Simulation summary

According to PBEsol, tetragonal ordered Ga₀.₅Al₀.₅P (P4̄m2, no. 115) (ε_[100] = -1.5%, uniaxial) (remark: without LO-TO splitting) has an ω_max(Γ) of 438 cm⁻¹.
At the LDA level, CsAsF6 (R-3) (on the lattice of CsSbF6) (remark: without LO-TO splitting) shows an ω_max(Γ) of 672 cm⁻¹.
According to PBEsol, cubic TiTaSi (F4̄3m, no. 216) (remark: without LO-TO splitting) has an ω_max(Γ) of 288 cm⁻¹.
At the PBEsol level, PbCdSSe (R3m) (at 1 GPa) (remark: without LO-TO splitting) shows an ω_max(Γ) of 208 cm⁻¹.
At the PBEsol level, a nanosheet of InBiSe₃ (in-plane strain: +0.75%, biaxial) (remark: without LO-TO splitting) shows an ω_max(Γ) of 193 cm⁻¹.
When InLiS2 (Pna21) is measured, the highest zone-centre phonon is 400 cm⁻¹ (at room temperature, by infrared reflectivity, on a single crystal). According to PET-OMat-S+D3(BJ) (machine-learned potential), chalcopyrite InLiS₂ (remark: without LO-TO splitting) has an ω_max(Γ) of 402 cm⁻¹.
At the revPBE level, hexagonal K3Bi (P63/mmc) (on the lattice of K3Sb) (remark: without LO-TO splitting) shows an ω_max(Γ) of 133 cm⁻¹.
At the PET-MAD-S 1.6 (machine-learned potential) level, monoclinic Sn₂Ge₃SiN₈ (Pm, no. 6) (remark: without LO-TO splitting) shows an ω_max(Γ) of 923 cm⁻¹.